DFT results

When Br2LaN2V (space group Pmm2, #25) is calculated with PET-OMat-S (machine-learned potential) (remark: doubtful: it includes the strain energy of another functional's geometry), the energy of formation is -1.08 eV per atom.
When AsPPbZn (space group P3m1, #156) (at the lattice parameters of ZnSnPAs) is calculated with DFT-PBEsol, the bulk modulus is 69 GPa.
We ran SevenNet-l3i5 (machine-learned potential) on GeCO4 (space group C2) and found that its volume is 14.5 Å³ per atom.
When skutterudite IrSb3 (+1.6% [111] uniaxial strain) is calculated with DFT-PBEsol, the volume is 25.1 Å³ per atom. Experimentally, unstrained IrSb3 (Im-3) has a volume of 24.73 Å³/atom (diffraction).
When AlBiO3 (space group R3, #146) is calculated with DFT-PBE, the hole mass (harmonic mean over directions) is 1.593 m_e.
When β-N4Si3 (space group P63/m, #176) (under biaxial strain of -0.8% in the (0001) plane) is calculated with DFT-PBEsol, the lowest optical phonon at the zone centre (negative if imaginary) is 168.3 cm⁻¹ and the mean electronic relative permittivity is 4.303. Experimentally, unstrained N4Si3 (P63/m) has an electronic permittivity of 4.
When AlGa3In2N6 (space group Pm, #6) (under biaxial strain of -0.75% in the (001) plane) is calculated with PBE+D3, the calculated band gap is 0.54 eV.
We ran PET-OMAD-S (machine-learned potential) on In6P5Sb (space group Cm, #8) (uniaxial ε_[100] = +1%, ε⊥ = 0) and found that its energy relative to the unstrained cell is 0.724 meV/atom and its uniaxial stress, positive in tension is 0.864 GPa.